Sc3Rh2Ga9 (Immm)
functional: r²SCAN
calculated density: 7.02 g/cm^3
energy relative to competing phases: 20 meV/atom
cohesive energy per atom: 4.13 eV atom⁻¹
electronic density of states at the Fermi level N(E<sub>F</sub>): 0.31 per eV per atom

Cs<sub>2</sub>MnTe<sub>2</sub> (Ibam), temperature: 300
functional: HSE06
remark: without scattering by spins
κ<sub>ph</sub> at 300 K along the most thermally conductive direction, from the BTE at the HSE06 level: 0.84 W/m·K
κ<sub>L</sub>,avg (300 K, isotopically pure, BTE, HSE06): 0.54 W/m·K
κ<sub>lat</sub> (a axis, 300 K, HSE06 BTE): 0.41 W/m·K
HSE06-BTE κ<sub>l</sub> ∥ b at 300 K: 0.37 W/m·K
lattice thermal cond. κ<sub>latt</sub> ∥ c (T = 300 K, HSE06, Boltzmann eq.): 0.84 W/m·K

Ca3Ge2P4 (P21/c)
functional: r²SCAN
ε<sub>∞</sub>: 9.26

CaO<sub>2</sub>Zn (Pnma)
functional: G₀W₀@r²SCAN
onset energy of fast electron-initiated impact ionization (G0W0): 10.54 eV
one-shot GW band gap adopted for the impact-ionization rate calculation: 4.30 eV
onset energy of fast impact ionization for holes (G0W0): 16.9 eV
G0W0 quasiparticle lifetime of electrons 15 eV above the conduction band minimum: 1.42 fs

EuGd<sub>2</sub>Se<sub>4</sub> (I-42d)
functional: r²SCAN
remark: the magnetic order is undecided
net spin moment: 0.0 μ_B/atom

NTi<sub>6</sub> (P-31m)
functional: r²SCAN
calculated density: 4.64 g/cm^3
energy relative to competing phases: 21 meV/atom
cohesive energy per atom: 5.29 eV atom⁻¹
electronic density of states at the Fermi level N(E<sub>F</sub>): 0.75 per eV per atom

calciotantite (CaO<sub>11</sub>Ta<sub>4</sub>), (21-30) surface plane
functional: r²SCAN+rVV10
surface energy γ: 1.5 J m-2

Ag<sub>2</sub>S<sub>4</sub>SiZn (Pc)
functional: r²SCAN
calculated density: 4.36 g/cm^3
energy relative to competing phases: -16 meV/atom
cohesive energy per atom: 3.56 eV atom⁻¹
measured: density = 4.366 g/cm³ (monoclinic, calculated from X-ray cell)

FeSi-type CoSi
functional: r²SCAN
γ<sub>min</sub> for Γ-point modes with ω > 50 cm⁻¹: 1.22
−∂ln ω/∂ln V of the highest-frequency phonon at Γ: 1.68
pressure coefficient of the highest zone-center phonon frequency: 3.02 cm⁻¹ per GPa
ω<sub>max</sub>(Γ) without LO-TO splitting: 441 cm-1
pressure slope dν/dP of the highest-wavenumber Raman band: 3.02 cm⁻¹ per GPa
bulk modulus from hydrostatic compression: 246 GPa
measured: highest zone-centre phonon = 423.4 cm⁻¹ (B20 cubic, single crystal, 40 K, inelastic neutron scattering)

HgMg<sub>14</sub>O<sub>16</sub>Zn (P4/mmm)
functional: HSE06
heat of formation: -2.5 eV atom⁻¹

AlB<sub>6</sub>Cr<sub>4</sub> (Cmmm)
functional: r²SCAN
largest site-resolved magnetic moment: 1.83 Bohr magnetons
net magnetization: 0.34 T
spin polarization ratio at the Fermi energy (absolute value): 45 %
energy of the lowest non-ferromagnetic order relative to the ferromagnetic state: 8 meV per magnetic atom

HfAl (P4/mmm)
functional: r²SCAN
average volume per atom: 19 Å^3/atom

DyZn<sub>5</sub>(21-32) surface (P6/mmm)
functional: r²SCAN
surface energy γ: 1.4 J m-2

Ir<sub>2</sub>PY (Pnma)
functional: r²SCAN
average volume per atom: 16 Å^3/atom

Mg<sub>3</sub>O<sub>8</sub>V<sub>2</sub> (Cmce), temperature: 300, mass of: Mg, mass: 139.0
functional: Boltzmann equation in r²SCAN, with Mg's mass set to 139
κ<sub>l</sub>,avg (300 K, BTE, r2SCAN, mass of one element modified): 5.91 W/m·K
maximum directional κ<sub>L</sub> at 300 K from the r2SCAN phonon Boltzmann transport equation with one element's mass modified: 6.38 W/m·K
r2SCAN BTE phonon thermal conductivity κ<sub>ph</sub> in the direction of poorest heat conduction at 300 K, with one element assigned a different mass: 5.39 W/m·K
ratio of maximum to minimum directional lattice thermal conductivity at 300 K from the Boltzmann transport equation with r2SCAN and an altered atomic mass for one element: 1.18
isotopically pure average lattice thermal conductivity at 300 K (r2SCAN, BTE, one element's mass changed): 6.05 W/m·K
average phonon linewidth-to-frequency ratio at 300 K from the r2SCAN Boltzmann transport equation with the mass of one element modified: 2.20 %

Al<sub>2</sub>COTi<sub>4</sub> (P-3m1), spin-orbit: if heavy
functional: anisotropic Eliashberg theory in r²SCAN
anisotropic Eliashberg Tc with the r2SCAN functional (incl. SOC correction, if any): 0.9 K

Al<sub>2</sub>La<sub>3</sub> (Imm2)
functional: r²SCAN
bulk modulus K: 47 GPa

Ge<sub>2</sub>Te (Cmcm)
functional: r²SCAN+D4
net spin moment: 0.0 μ_B/atom

O<sub>5</sub>Pb<sub>3</sub>Ti (P2<sub>1</sub>)
functional: r²SCAN+rVV10
heat of formation: -2.0 eV atom⁻¹

Cu<sub>4</sub>Nb<sub>5</sub>Si<sub>4</sub>(110) surface (I4/m)
functional: r²SCAN
work function: 4.2 eV

Zr2TlC (P63/mmc), (10-12) surface
functional: r²SCAN
surface energy γ: 1.9 J m-2

V2Si2O7 (Fd-3m)
functional: r²SCAN
calculated E<sub>g</sub>: 1.5 eV

Hf7ZrO16 (P1)
functional: Miller's rule for second-harmonic generation (r²SCAN's χ⁽²⁾, scaled to HSE06's gap)
maximum phase-matched d<sub>eff</sub> at 1064 nm: 2.41 pm/V

Sn3Te4 (R-3m)
functional: Boltzmann equation in r²SCAN+rVV10
relative coherence contribution to the lattice thermal conductivity at 300 K (BTE, r2SCAN): 5.00 %
r2SCAN Boltzmann-equation mean phonon linewidth relative to frequency at 300 K: 1.90 %

Rb<sub>2</sub>S<sub>3</sub>Si (C2/m), temperature: 100
functional: r²SCAN
κ<sub>ph</sub> ∥ c (100 K, BTE, r2SCAN): 1.38 W/m·K

Nb<sub>3</sub>Si(001) surface (I-4)
functional: r²SCAN
surface energy γ: 2.5 J m-2

Bi4MgO9 (P2/c)
functional: r²SCAN
heat of formation: -1.3 eV atom⁻¹

HfMgO<sub>3</sub> (R-3)
functional: HSE06, of the electrons alone, at long wavelengths
linear birefringence: 0.119
refractive index (RI): 1.886

InNaTe<sub>2</sub> (I4/mcm)
functional: r²SCAN+rVV10
heat of formation: -0.7 eV atom⁻¹

zircon-type ScVO4 (I41/amd)
functional: a calculation of effective masses (r²SCAN on HSE06's structure, without spin-orbit coupling)
energy separation between the highest and second-highest valence bands at the VBM k-point: 0.27 eV

As<sub>2</sub>K<sub>2</sub>S<sub>6</sub>Sn (P-3)
functional: r²SCAN+rVV10
net spin moment: 0.0 μ_B/atom

Al<sub>2</sub>SnTi<sub>5</sub> (I4/mmm)
functional: r²SCAN
Fermi velocity (RMS average): 2.57 10⁵ m/s
plasma frequency along the a axis: 2.89 eV
b-axis plasma frequency: 2.89 eV
ω<sub>p</sub>,c: 2.08 eV